First-principles data

LaBiFe₂O₆ (space group R32), under an applied pressure of 5 GPa by PBEsol -> a-axis length 5.409 angstrom, unit-cell edge length c 12.87 angstrom, D_calc 8.485 g/cm^3, nearest-neighbor distance averaged over all atoms 2.013 angstrom, shortest Fe–neighbor distance in the first coordination shell 1.912 angstrom, maximum distance from Fe to its first-shell neighbors 1.929 angstrom
Nb₃Si (space group I4̄) by PBE -> a-axis length 10.31 angstrom, unit-cell edge length c 5.150 angstrom, D_calc 7.451 g/cm^3, nearest-neighbor distance averaged over all atoms 2.604 angstrom, shortest Si–neighbor distance in the first coordination shell 2.598 angstrom, maximum distance from Si to its first-shell neighbors 2.908 angstrom; vs experimental value: Nb3Si (hexagonal): density = 7.8 g/cm³
In7GaP4As4 (space group Pmm2), +0.8% biaxial strain in the (001) plane by PBE -> a-axis length 8.569 angstrom, b-axis lattice constant 8.595 angstrom, unit-cell edge length c 5.961 angstrom, D_calc 4.906 g/cm^3, nearest-neighbor distance averaged over all atoms 2.566 angstrom, shortest As–neighbor distance in the first coordination shell 2.516 angstrom
Cu₂ZnSnS₄ (space group I4̄2m), -0.8% [001] uniaxial strain by r2SCAN -> a-axis length 5.419 angstrom, unit-cell edge length c 10.77 angstrom, D_calc 4.615 g/cm^3, nearest-neighbor distance averaged over all atoms 2.318 angstrom, shortest S–neighbor distance in the first coordination shell 2.294 angstrom, maximum distance from S to its first-shell neighbors 2.437 angstrom; vs experimental value: unstrained Cu2ZnSnS4 (kesterite, I-42m): a = 5.427, c = 10.848 Å (powder, X-ray diffraction), density = 4.567 g/cm³ (powder, X-ray density, X-ray diffraction)
Pb3SSeTe (space group I4mm) by PBEsol -> a-axis length 4.367 angstrom, unit-cell edge length c 18.50 angstrom, D_calc 8.097 g/cm^3, nearest-neighbor distance averaged over all atoms 2.952 angstrom
ScVMo₂ (space group P2/m), -1.5% equibiaxial strain in (010) by PBEsol -> a-axis length 2.723 angstrom, b-axis lattice constant 4.367 angstrom, unit-cell edge length c 5.265 angstrom, D_calc 7.716 g/cm^3, nearest-neighbor distance averaged over all atoms 2.669 angstrom, shortest V–neighbor distance in the first coordination shell 2.651 angstrom
PdNi3GeSi3 (space group Pm), -1% uniaxial strain along [010] by PBE -> a-axis length 5.393 angstrom, b-axis lattice constant 3.360 angstrom, unit-cell edge length c 5.881 angstrom, D_calc 6.846 g/cm^3, nearest-neighbor distance averaged over all atoms 2.344 angstrom, shortest Si–neighbor distance in the first coordination shell 2.260 angstrom
Sb₂Se₃ (space group Pnma), +2.25% equibiaxial strain in (100) by PBE+D3(BJ) -> a-axis length 11.45 angstrom, b-axis lattice constant 4.079 angstrom, unit-cell edge length c 11.57 angstrom, D_calc 5.904 g/cm^3, nearest-neighbor distance averaged over all atoms 2.686 angstrom, shortest Sb–neighbor distance in the first coordination shell 2.630 angstrom; vs experimental value: Sb2Se3 (orthorhombic, Pnma): a = 11.741, b = 3.962, c = 11.585 Å (40 K, Pnma setting, powder XRD, on the paper's own axes); unstrained Sb2Se3 (orthorhombic, Pnma): density = 5.81 g/cm³
ordered Hf₀.₅Ti₀.₅O₂ (space group Pmmn), under an applied pressure of 8 GPa by PBEsol -> a-axis length 3.420 angstrom, b-axis lattice constant 3.450 angstrom, unit-cell edge length c 10.02 angstrom, D_calc 8.157 g/cm^3, nearest-neighbor distance averaged over all atoms 1.970 angstrom; vs experimental value: Hf0.5Ti0.5O2 (Pbcn) at ambient pressure: density = 7.21 g/cm³
Zn3SeTe2 (space group C222) by r2SCAN -> a-axis length 4.249 angstrom, b-axis lattice constant 7.174 angstrom, unit-cell edge length c 9.495 angstrom, D_calc 6.084 g/cm^3, nearest-neighbor distance averaged over all atoms 2.603 angstrom
Fe2Si5 (space group P4/mmm), -1.5% biaxial strain in the (001) plane by PBE -> a-axis length 2.643 angstrom, unit-cell edge length c 25.86 angstrom, D_calc 4.634 g/cm^3, nearest-neighbor distance averaged over all atoms 2.353 angstrom, shortest Fe–neighbor distance in the first coordination shell 2.335 angstrom, maximum distance from Fe to its first-shell neighbors 2.643 angstrom
GdAg₃Br₆ (space group R3̄) by PBE+U -> a-axis length 7.274 angstrom, unit-cell edge length c 19.73 angstrom
Na3AgH4O4 (space group Cm) by PBEsol -> a-axis length 10.84 angstrom, b-axis lattice constant 6.937 angstrom, unit-cell edge length c 3.383 angstrom, D_calc 3.290 g/cm^3, nearest-neighbor distance averaged over all atoms 1.427 angstrom, interaxial angle β in the conventional cell 103.7 degrees
ZnS (space group P6₃mc), -2% equibiaxial strain in (0001) by PBEsol -> a-axis length 3.713 angstrom, unit-cell edge length c 50.18 angstrom, D_calc 4.321 g/cm^3, nearest-neighbor distance averaged over all atoms 2.297 angstrom, shortest S–neighbor distance in the first coordination shell 2.297 angstrom, maximum distance from S to its first-shell neighbors 2.315 angstrom; vs experimental value: unstrained ZnS (16-layer polytype, P63mc): a = 3.82, c = 50.08 Å (diffraction); unstrained ZnS (wurtzite, P63mc): density = 4.03 g/cm³
Ni₂InSb (space group P2₁), under an applied pressure of 9 GPa by PBEsol -> a-axis length 4.841 angstrom, b-axis lattice constant 4.968 angstrom, unit-cell edge length c 4.991 angstrom, D_calc 9.832 g/cm^3, nearest-neighbor distance averaged over all atoms 2.528 angstrom, shortest Sb–neighbor distance in the first coordination shell 2.493 angstrom
Ni₄MgGe (space group P6̄m2), under an applied pressure of 15 GPa by PBEsol -> a-axis length 3.948 angstrom, unit-cell edge length c 4.832 angstrom, D_calc 8.443 g/cm^3, nearest-neighbor distance averaged over all atoms 2.317 angstrom, shortest Mg–neighbor distance in the first coordination shell 2.280 angstrom, maximum distance from Mg to its first-shell neighbors 2.586 angstrom